DFT results

Sc6Co5 (Immm) was studied in DFT-r2SCAN, where its volume equals 16.6 A^3/atom.
monoclinic rubidium mercury bromide (Rb₂Hg₃Br₈) (Cm) was studied in r²SCAN+rVV10, where its volume equals 35.1 A^3/atom.
Ag2ZrF7 (P21/c) was studied in r²SCAN+rVV10, where its volume equals 12.6 A^3/atom.
Within DFT-r2SCAN, monoclinic intermetallic SrRhBi (P2₁/c) is found to have a volume of 27.7 A^3/atom.
rhombohedral strontium copper selenide (SrCu₃Se₃) (R3̄) was studied in DFT-r2SCAN, where its volume equals 21.7 A^3/atom.
Sr2SF2 (P-3m1) was studied in DFT-r2SCAN, where its volume equals 20.7 A^3/atom.
Within DFT-r2SCAN, orthorhombic ScGe (scandium monogermanide) (Pnma) is found to have a volume of 19.0 A^3/atom.
Within DFT-r2SCAN, Y3Mg2Cu3 (Cmcm) is found to have a volume of 21.7 A^3/atom.
Experiment gives LuVO4 (I41/amd) a volume of 12.80 Å³/atom (298 K, diffraction). zircon lutetium vanadate was studied in r²SCAN+rVV10, where its volume equals 12.7 A^3/atom.
Within DFT-r2SCAN, MgBeSi2P4 (I-4) is found to have a volume of 18.7 A^3/atom.
trigonal intermetallic Pd₂AuSn₂ (P3m1) was studied in DFT-r2SCAN, where its volume equals 19.5 A^3/atom.
Within r²SCAN+rVV10, tetragonal lithium silver iodide (LiAgI₂) (I4̄2d) is found to have a volume of 33.4 A^3/atom.
cubic tungsten technetium silicide (WTc₂Si) (Fm3̄m) was studied in DFT-r2SCAN, where its volume equals 14.0 A^3/atom.
LiGdTe2 (P3m1) was studied in DFT-r2SCAN, where its volume equals 32.3 A^3/atom.
tetragonal intermetallic Mg₃₆Ir₁₇Au (P4/mmm) was studied in DFT-r2SCAN, where its volume equals 16.7 A^3/atom.
orthorhombic thallium strontium oxide (TlSrO₂) (Cmmm) was studied in DFT-r2SCAN, where its volume equals 16.8 A^3/atom.
Within r²SCAN+rVV10, tetragonal intermetallic Li₄Ir (P4/mcc) is found to have a volume of 17.0 A^3/atom.
Experiment gives Zn3TeO6 (C2/c) a volume of 11.32 Å³/atom (293 K, diffraction). Within DFT-HSE06, Zn3TeO6 (R-3) is found to have a volume of 11.3 A^3/atom.
triclinic calcium chromium tungsten oxide (Ca₂CrWO₆) (P1̄) was studied in r²SCAN+U, where its volume equals 11.4 A^3/atom.
Within r²SCAN+rVV10, tetragonal Li₂CdSiSe₄ (I4̄2m) is found to have a volume of 23.5 A^3/atom.
CeAsO3 (P21/c) was studied in r²SCAN+rVV10, where its volume equals 14.1 A^3/atom.
YMoN2 (P-1) was studied in DFT-r2SCAN, where its volume equals 12.0 A^3/atom.
monoclinic Mg₂Cd₂Te₃Se (C2) was studied in DFT-r2SCAN, where its volume equals 32.6 A^3/atom.
Within r²SCANh, triclinic Bi₈Ga₁₆SeS₃₁ (P1) is found to have a volume of 25.0 A^3/atom.